cubic LaCu4Pd intermetallic [F-43m] by HSE06 → Poisson's ratio (Hill average) 0.343, longitudinal speed of sound in a polycrystal 4.104 km/s, transverse speed of sound in a polycrystal 2.006 km/s, elastic Debye temperature 267.3 K
orthorhombic Sr2CdAu intermetallic [Amm2] by GGA-PBEsol → Poisson's ratio (Hill average) 0.329, longitudinal speed of sound in a polycrystal 2.776 km/s, transverse speed of sound in a polycrystal 1.401 km/s, elastic Debye temperature 148.9 K
rocksalt YSb by LDA → Poisson's ratio (Hill average) 0.265, longitudinal speed of sound in a polycrystal 4.398 km/s, transverse speed of sound in a polycrystal 2.487 km/s, elastic Debye temperature 271.4 K
cubic titanium indium boride (Ti3InB) [Pm-3m] by HSE06 → Poisson's ratio (Hill average) 0.192, longitudinal speed of sound in a polycrystal 7.133 km/s, transverse speed of sound in a polycrystal 4.404 km/s, elastic Debye temperature 575.3 K
tetragonal ordered Ba0.5Ca0.5PtN [P-4m2] by GGA-PBEsol → Poisson's ratio (Hill average) 0.305, longitudinal speed of sound in a polycrystal 4.446 km/s, transverse speed of sound in a polycrystal 2.354 km/s, elastic Debye temperature 297.2 K
cubic W3Ru intermetallic [Pm-3n] by r²SCAN → Poisson's ratio (Hill average) 0.310, longitudinal speed of sound in a polycrystal 5.401 km/s, transverse speed of sound in a polycrystal 2.836 km/s, elastic Debye temperature 378.6 K
Y3InO [Pm-3m] by r²SCAN → Poisson's ratio (Hill average) 0.259, longitudinal speed of sound in a polycrystal 5.030 km/s, transverse speed of sound in a polycrystal 2.869 km/s, elastic Debye temperature 340.1 K
cubic Ba3 Ge1 O5 [P-43m] by GGA-PBEsol → Poisson's ratio (Hill average) 0.359, longitudinal speed of sound in a polycrystal 4.455 km/s, transverse speed of sound in a polycrystal 2.090 km/s, elastic Debye temperature 263.6 K
cubic VWTaRu intermetallic [F-43m] by GGA-PBEsol → Poisson's ratio (Hill average) 0.316, longitudinal speed of sound in a polycrystal 5.365 km/s, transverse speed of sound in a polycrystal 2.783 km/s, elastic Debye temperature 377.2 K
orthorhombic hafnium tantalum silicide (HfTaSi) [Fmmm] by GGA-PBEsol → Poisson's ratio (Hill average) 0.228, longitudinal speed of sound in a polycrystal 5.229 km/s, transverse speed of sound in a polycrystal 3.104 km/s, elastic Debye temperature 399.6 K
cubic tantalum iridium silicide (TaIrSi) [F-43m] by GGA-PBEsol → Poisson's ratio (Hill average) 0.328, longitudinal speed of sound in a polycrystal 5.169 km/s, transverse speed of sound in a polycrystal 2.616 km/s, elastic Debye temperature 339.1 K
orthorhombic lanthanum manganese cobalt germanide (La2MnCo3Ge4) [C222] by GGA-PBEsol (remark: doubtful) → Poisson's ratio (Hill average) 0.269, longitudinal speed of sound in a polycrystal 4.970 km/s, transverse speed of sound in a polycrystal 2.796 km/s, elastic Debye temperature 361.7 K
cubic Sr2PtPd intermetallic [Fm-3m] by r²SCAN → Poisson's ratio (Hill average) 0.308, longitudinal speed of sound in a polycrystal 3.331 km/s, transverse speed of sound in a polycrystal 1.754 km/s, elastic Debye temperature 199.9 K
NaYRuH6 [F-43m] by PBE0 → Poisson's ratio (Hill average) 0.218, longitudinal speed of sound in a polycrystal 5.692 km/s, transverse speed of sound in a polycrystal 3.418 km/s, elastic Debye temperature 533.0 K
zincblende CdTe [F-43m] by r²SCAN → Poisson's ratio (Hill average) 0.344, longitudinal speed of sound in a polycrystal 3.246 km/s, transverse speed of sound in a polycrystal 1.583 km/s, elastic Debye temperature 161.4 K; vs experimental value: Poisson's ratio 0.4, longitudinal speed of sound 3.08 km/s, transverse speed of sound 1.7 km/s (zincblende, 300 K), Debye temperature 158 K
cubic lanthanum scandium oxide (La3ScO) [Pm-3m] by HSE06 → Poisson's ratio (Hill average) 0.269, longitudinal speed of sound in a polycrystal 4.111 km/s, transverse speed of sound in a polycrystal 2.312 km/s, elastic Debye temperature 255.3 K
LaYGaSn [Amm2] by GGA-PBEsol → Poisson's ratio (Hill average) 0.255, longitudinal speed of sound in a polycrystal 4.251 km/s, transverse speed of sound in a polycrystal 2.438 km/s, elastic Debye temperature 268.7 K
Y3SiC [Pm-3m] by HSE06 → Poisson's ratio (Hill average) 0.187, longitudinal speed of sound in a polycrystal 6.337 km/s, transverse speed of sound in a polycrystal 3.932 km/s, elastic Debye temperature 461.0 K
cubic magnesium hafnium nitride (MgHf3N4) [Pm-3m] by HSE12s → Poisson's ratio (Hill average) 0.211, longitudinal speed of sound in a polycrystal 6.797 km/s, transverse speed of sound in a polycrystal 4.114 km/s, elastic Debye temperature 605.0 K
cubic ZrNi4Au intermetallic [F-43m] by GGA-PBEsol → Poisson's ratio (Hill average) 0.297, longitudinal speed of sound in a polycrystal 5.489 km/s, transverse speed of sound in a polycrystal 2.947 km/s, elastic Debye temperature 419.1 K
tetragonal copper indium chloride (CuInCl4) [I-4] by GGA-PBEsol (remark: doubtful: two programs disagree under PBEsol) → Poisson's ratio (Hill average) 0.177
Sr2GaSn [Amm2] by GGA-PBEsol → Poisson's ratio (Hill average) 0.218, longitudinal speed of sound in a polycrystal 3.784 km/s, transverse speed of sound in a polycrystal 2.273 km/s, elastic Debye temperature 235.9 K
Sr2AgCu [R3m] by GGA-PBEsol → Poisson's ratio (Hill average) 0.309, longitudinal speed of sound in a polycrystal 2.905 km/s, transverse speed of sound in a polycrystal 1.526 km/s, elastic Debye temperature 159.1 K
orthorhombic Pt2CuAl intermetallic [Pmmm] by GGA-PBEsol → Poisson's ratio (Hill average) 0.331, longitudinal speed of sound in a polycrystal 4.760 km/s, transverse speed of sound in a polycrystal 2.392 km/s, elastic Debye temperature 334.5 K
orthorhombic Sc2ZrGa intermetallic [Pmm2] by GGA-PBEsol → Poisson's ratio (Hill average) 0.297, longitudinal speed of sound in a polycrystal 4.989 km/s, transverse speed of sound in a polycrystal 2.681 km/s, elastic Debye temperature 325.8 K
cubic B1 N3 Ti4 [Pm-3m] by GGA-PBEsol → Poisson's ratio (Hill average) 0.218, longitudinal speed of sound in a polycrystal 9.939 km/s, transverse speed of sound in a polycrystal 5.967 km/s, elastic Debye temperature 922.5 K
cubic barium indium oxide (Ba3InO) [Pm-3m] by r²SCAN → Poisson's ratio (Hill average) 0.304, longitudinal speed of sound in a polycrystal 3.234 km/s, transverse speed of sound in a polycrystal 1.718 km/s, elastic Debye temperature 177.6 K
cubic KNaCdSn intermetallic [F-43m] by GGA-PBEsol → Poisson's ratio (Hill average) 0.264
MgRuGa [Pmmm] by GGA-PBEsol → Poisson's ratio (Hill average) 0.290, longitudinal speed of sound in a polycrystal 5.445 km/s, transverse speed of sound in a polycrystal 2.961 km/s, elastic Debye temperature 375.7 K
cubic CaZnSn intermetallic [F-43m] by HSE06 → Poisson's ratio (Hill average) 0.219, longitudinal speed of sound in a polycrystal 4.277 km/s, transverse speed of sound in a polycrystal 2.566 km/s, elastic Debye temperature 288.9 K
cubic calcium aluminum tantalum oxide (Ca2AlTaO6) [Fm-3m] by MACE-MPA-0 (machine-learned potential) → Poisson's ratio (Hill average) 0.268, longitudinal speed of sound in a polycrystal 7.334 km/s, transverse speed of sound in a polycrystal 4.129 km/s, elastic Debye temperature 604.0 K
cubic AlAs by r²SCAN → Poisson's ratio (Hill average) 0.253, Vickers hardness (empirical estimate) 6.824 GPa, longitudinal speed of sound in a polycrystal 6.080 km/s, transverse speed of sound in a polycrystal 3.495 km/s, elastic Debye temperature 407.1 K; vs experimental value: Poisson's ratio 0.27, Knoop hardness 5 GPa, longitudinal speed of sound 5.7 km/s (approximate, derived from GaAs/AlAs superlattice line frequencies with elastic model, along growth axis, Raman folded acoustic phonons), Debye temperature 417 K (cubic, 300 K)